First-principles data

Q: What does PET-OMAD-S (machine-learned potential) give for monoclinic Hg3Sn [C2/m] (remark: without LO-TO splitting)?
A: The highest Γ-point phonon frequency is 128 1/cm.

Q: What does RPBE give for orthorhombic Ta2O5 (tantalum pentoxide) [Cmmm] (+3% [100] uniaxial strain) (remark: without LO-TO splitting)?
A: The highest Γ-point phonon frequency is 818 1/cm.

Task: estimate the PET-MAD-S 1.6 (machine-learned potential) result for Pb2Pd3Ga [R-3m] (remark: without LO-TO splitting).
Answer: highest Γ-point phonon frequency 216 1/cm

Q: What does DFT (PBE) give for double perovskite Cs2NaBiF6 (cell parameters taken from Cs2NaYF6) (remark: without LO-TO splitting)?
A: The highest Γ-point phonon frequency is 447 1/cm.

Task: estimate the DFT (PBEsol) result for an ultrathin sheet of NbSe2 (niobium diselenide) (remark: without LO-TO splitting).
Answer: highest Γ-point phonon frequency 295 1/cm

Q: What does DFT (PBEsol) give for trigonal Pb3SSe2 [P-3m1] (remark: without LO-TO splitting)?
A: The highest Γ-point phonon frequency is 201 1/cm.

In experiments on unstrained ZrSiS (tetragonal PbFCl-type, P4/nmm), the highest zone-centre phonon is 347 cm⁻¹ (single crystal, 300 K, Raman spectroscopy).
Q: What does MACE-MPA-0+D3(BJ) (machine-learned potential) give for tetragonal ZrSiS (zirconium silicon sulfide) [P4/nmm] (ε_biax = -2.4% in the (001) plane) (remark: without LO-TO splitting)?
A: The highest Γ-point phonon frequency is 381 1/cm.

As measured, H2CdO2 (P-3m1) has a highest zone-centre phonon of 3607 cm⁻¹ (powder, infrared absorption).
Task: estimate the DFT-LDA result for H2CdO2 [P-3m1] (remark: without LO-TO splitting).
Answer: highest Γ-point phonon frequency 3501 1/cm

Task: estimate the PET-MAD-S 1.6+D3(BJ) (machine-learned potential) result for GaAlO3 [R-3] (+1.6% biaxial strain in the (0001) plane) (remark: without LO-TO splitting).
Answer: highest Γ-point phonon frequency 705 1/cm

Q: What does DFT (PBE) give for tetragonal Li2TaNbO6 [P4/m] (remark: without LO-TO splitting)?
A: The highest Γ-point phonon frequency is 857 1/cm.

Q: What does DFT-LDA give for tetragonal GeSi2 [I-4m2] (ε_biax = -0.5% in the (001) plane) (remark: without LO-TO splitting)?
A: The highest Γ-point phonon frequency is 484 1/cm.

Task: estimate the PET-MAD-S 1.6+D3(BJ) (machine-learned potential) result for Mg2SnGeN4 [Pc] (remark: without LO-TO splitting).
Answer: highest Γ-point phonon frequency 740 1/cm